Calculated properties

Crystal	Space group	System	Theory	Remark	Result	expt.
HfZrRuN3	No. 156	-	SCAN	doubtful: it includes the strain energy of another functional's geometry	formation energy -1.24 eV/atom	-
BaAu2AgZn2	No. 164	-	DFT-PBEsol	-	resistivity at 300 K 14.1 μΩ cm	-
Co2NiAl	P4/mmm	-	MEAM (force field)	doubtful: the cell and its end members may not have kept one structure	energy of mixing from Ni3Al and Co3Al in the Pm-3m structure 10.59 meV/atom	-
Ca5MgSe6	No. 8	-	rMS-RPBEl	doubtful: it includes the strain energy of another functional's geometry	energy of mixing from MgSe and CaSe in the F-43m structure 14.02 meV/atom	-
AgHg2ScSe4	No. 121	-	DFT-PBEsol	-	volume 27.7 Å³/atom	-
Cd3ZnSe4	No. 115	-	DFT-PBEsol	doubtful	mean lattice thermal conductivity at 300 K 5.357 W/(m K); lattice thermal conductivity across the c axis at 300 K 5.557 W/(m K); lattice thermal conductivity along the c axis at 300 K 4.957 W/(m K); mean lattice thermal conductivity at 300 K with a single isotope of each element 5.462 W/(m K)	-
Tl2AsPF8	C2	-	DFT-PBEsol	-	formation energy -2.06 eV/atom	-
AsNS2F6	No. 12	P = 1 GPa	HISS	-	calculated band gap 3.53 eV	-
LaNbO4	No. 36	-	DFT-PBEsol	without LO-TO splitting	highest zone-center phonon 791 cm-1	LaNbO4 (C2/c): highest zone-centre phonon = 803 cm⁻¹ (at room temperature, by Raman spectroscopy, on a polycrystal)
GaAl4As4Sb	No. 44	-	DFT-PBEsol	without LO-TO splitting	highest zone-center phonon 372 cm-1	-
KTl2AlF6	No. 225	-	BLYP	without LO-TO splitting	highest zone-center phonon 520 cm-1	-
SrPbS2	No. 123	-	PET-OMAD-S (machine-learned potential)	-	energy of mixing from PbS and SrS in the Fm-3m structure -16.09 meV/atom	-
Ca3ZnO	No. 221	-	SevenNet-0 (machine-learned potential)	-	shear modulus (Hill average) 27.70 GPa; Young's modulus (Hill average) 71.09 GPa; elastic constant C11 89.54 GPa; elastic constant C12 37.25 GPa; elastic constant C44 28.78 GPa; Poisson's ratio (Hill average) 0.283	-
BaPdNiSi	No. 160	-	DFT-PBEsol	-	calculated band gap 0.00 eV	-
L12 CrPt3	-	(001) plane strained biaxially by -0.75%	DFT-HSE06	-	volume 14.8 Å³/atom	unstrained CrPt3 (Pm-3m): volume = 14.52 Å³/atom (diffraction)
BaPb2I6	No. 166	-	rVV10	-	formation energy -1.35 eV/atom	-
AgBiSeF2	No. 63	-	PET-MAD-S 1.6 (machine-learned potential)	-	highest zone-centre vibration of the computed cell 366.0 cm⁻¹	-
CuF3	No. 12	(001) plane strained biaxially by -2.4%	HSE06+D3(BJ)	-	largest spin moment on one atom 1.286 μB; energy relative to the unstrained cell 7.477 meV/atom; mean in-plane stress, positive in tension -4.178 GPa	-
β-cristobalite-type GeO2	No. 122	-	DFT-PBEsol	-	calculated band gap 3.60 eV	GeO2 (rutile, P42/mnm): band gap = 4.68 eV (10 K, optical absorption)
La6IrO12	No. 148	uniaxial strain ε = +0.8% along [0001]	r²SCANh	-	volume 16.0 Å³/atom	-
D022 TaNi3	-	(001) plane strained biaxially by -3.6%	BEEF-vdW	-	density of states within about 0.2 eV of the Fermi level 0.387 states/eV per atom; mean Fermi velocity 4.344 10⁵ m/s; energy relative to the unstrained cell 38.63 meV/atom; mean in-plane stress, positive in tension -14.46 GPa	-
CaTa2O6	No. 123	-	PET-OMat-S (machine-learned potential)	-	lowest optical phonon at the zone centre (negative if imaginary) -35.57 cm⁻¹	-
BaCdGa3	No. 119	-	PET-MAD-S 1.6 (machine-learned potential)	-	bulk modulus 46 GPa	-
trigonal Se	No. 152	-	rev-vdW-DF2	-	volume 25.7 Å³/atom	volume = 27.26 Å³/atom (diffraction)